Simulation summary

GaAgTe2 (P3m1) by MACE-MPA-0 (machine-learned potential) → volume 28.1 Å³/atom; vs measured: GaAgTe2 (I-42d): volume = 29.51 Å³/atom (diffraction)
CrBaLi2O4 (I-42m) by LC-ωPBE → shear modulus (Hill average) 32.35 GPa, Young's modulus (Hill average) 86.17 GPa, elastic constant C11 139.8 GPa, elastic constant C12 71.15 GPa, elastic constant C13 56.12 GPa, elastic constant C33 126.0 GPa
NbF5 (P4/n), at 3 GPa by r2SCAN+D3(BJ) → mean electron mass 2.59 m_e
PbMg4P2Sb2 (P4/mmm) by PET-OMat-S (machine-learned potential) → lowest optical phonon at the zone centre (negative if imaginary) -41.82 cm⁻¹
A15 Nb3Al (Pm-3n) by r2SCAN+D3(BJ)-ATM → volume 17.2 Å³/atom
RhCs2Cl2Br4 (I4/mmm) by BLYP (remark: doubtful: it includes the strain energy of another functional's geometry) → energy of formation -1.31 eV/atom
Cs2NaInF6 (Fm-3m) by evGW0@r2SCAN → theoretical band gap 9.84 eV
Bi2TeO6 (Cmce) by r2SCAN meta-GGA → mean electron mass 0.48 m_e
Co3Mo3Nb (P-6m2), uniaxial [11-20] strain of -0.75% by HSEsol → density of states within about 0.2 eV of the Fermi level 0.595 states/eV per atom
PuSe (Pm-3m) by LDA (VWN) → net moment 2.91 μB/atom
LaCdGa (P63/mmc) by DFT (PBEsol) → lowest optical phonon at the zone centre (negative if imaginary) -117.6 cm⁻¹
HgCuAgSiSe4 (I-4) by r2SCAN meta-GGA → volume 24.1 Å³/atom